{"compound": "NiC2N2S2", "space_group": "P-1, no. 2", "method": "r2SCAN+rVV10", "maximum phonon frequency at Γ (simulation cell) [cm⁻¹]": 2191, "max. atomic spin moment ms [μB]": 1.483, "experimental value": "NiC2N2S2 (C2/m): ordered moment = 1.75 μB (for Ni, 1.5 K, neutron powder diffraction)"}
{"compound": "CoSc3", "space_group": "P63/mmc, no. 194", "method": "HSE06", "remark": "doubtful: it relaxed to a cell whose proportions differ from the given one's by over 8%", "E_form [eV atom⁻¹]": 0.17}
{"compound": "RbLi2VO4", "space_group": "I-42m", "method": "PBEsol", "harmonic mean of the directional hole effective masses [m_e]": 1.936, "polycrystalline shear modulus in the Voigt-Reuss-Hill approximation [GPa]": 23.15, "VRH-averaged elastic modulus E [GPa]": 60.84, "elastic constant C11 [GPa]": 92.22, "elastic constant C12 [GPa]": 57.73}
{"compound": "Al2GaB2Sb5", "space_group": "Imm2, no. 44", "method": "PET-OMAD-S (machine-learned potential)", "atomic volume [Å3/atom]": 24.0}
{"compound": "Rb2Ag2SeTe", "space_group": "P-6m2", "system": "-3% biaxial strain in the (10-10) plane", "method": "r2SCAN", "remark": "without LO-TO splitting", "highest Γ-point phonon frequency [cm⁻¹]": 164}
{"compound": "AlTi7N2", "space_group": "Fm-3m, no. 225", "method": "SevenNet-0 (machine-learned potential)", "lowest ω_opt(Γ) (< 0 if imaginary) [cm⁻¹]": 70.90}
{"compound": "Zn3Pt3ZrHf2", "space_group": "Amm2, no. 38", "method": "rSCAN", "electronic density of states near the Fermi level (within about 0.4 eV) [states/eV per atom]": 0.573}
{"compound": "ordered BaZnSi0.5Ge0.5", "space_group": "P-6m2, no. 187", "method": "PBEsol", "elastic constant C33 [GPa]": 71.99, "elastic constant C44 [GPa]": 30.88, "isotropically averaged Drude plasma energy [eV]": 2.221, "unscreened plasma energy in the basal plane [eV]": 2.552, "c-axis unscreened plasma energy [eV]": 1.332, "ρ0λ averaged over transport directions [10⁻¹⁶ Ω m²]": 45.73}
{"compound": "K6Zn3O", "space_group": "C2/m", "method": "HSE06", "remark": "without LO-TO splitting", "highest Γ-point phonon frequency [cm⁻¹]": 271}
{"compound": "SnSi6C", "space_group": "P-42m, no. 111", "method": "MACE-MPA-0 (machine-learned potential)", "E_form [eV atom⁻¹]": 0.24}
{"compound": "CdZnIn4O8", "space_group": "R3m", "system": "+0.8% biaxial strain in the (0001) plane", "method": "PBEsol", "atomic volume [Å3/atom]": 13.3}
{"compound": "AlMn3Cr2", "space_group": "P4/mmm, no. 123", "system": "(001) plane strained biaxially by +1.5%", "method": "MS-B86bl", "atomic volume [Å3/atom]": 11.4}
{"compound": "BiSb3", "space_group": "R-3m", "method": "HSE06", "atomic volume [Å3/atom]": 32.7}
{"compound": "AlGa2Sb3", "space_group": "I-4m2, no. 119", "system": "+3.6% uniaxial strain parallel to [100]", "method": "r2SCAN", "remark": "without LO-TO splitting", "highest Γ-point phonon frequency [cm⁻¹]": 324}
{"compound": "Ga3In4P3As4", "space_group": "R3m, no. 160", "method": "HSE06", "average electron effective mass [m_e]": 0.06}
{"compound": "SnCdAg2S3Se", "space_group": "Cm, no. 8", "method": "optB86b-vdW", "remark": "doubtful: it includes the strain energy of another functional's geometry", "E_form [eV atom⁻¹]": -0.37}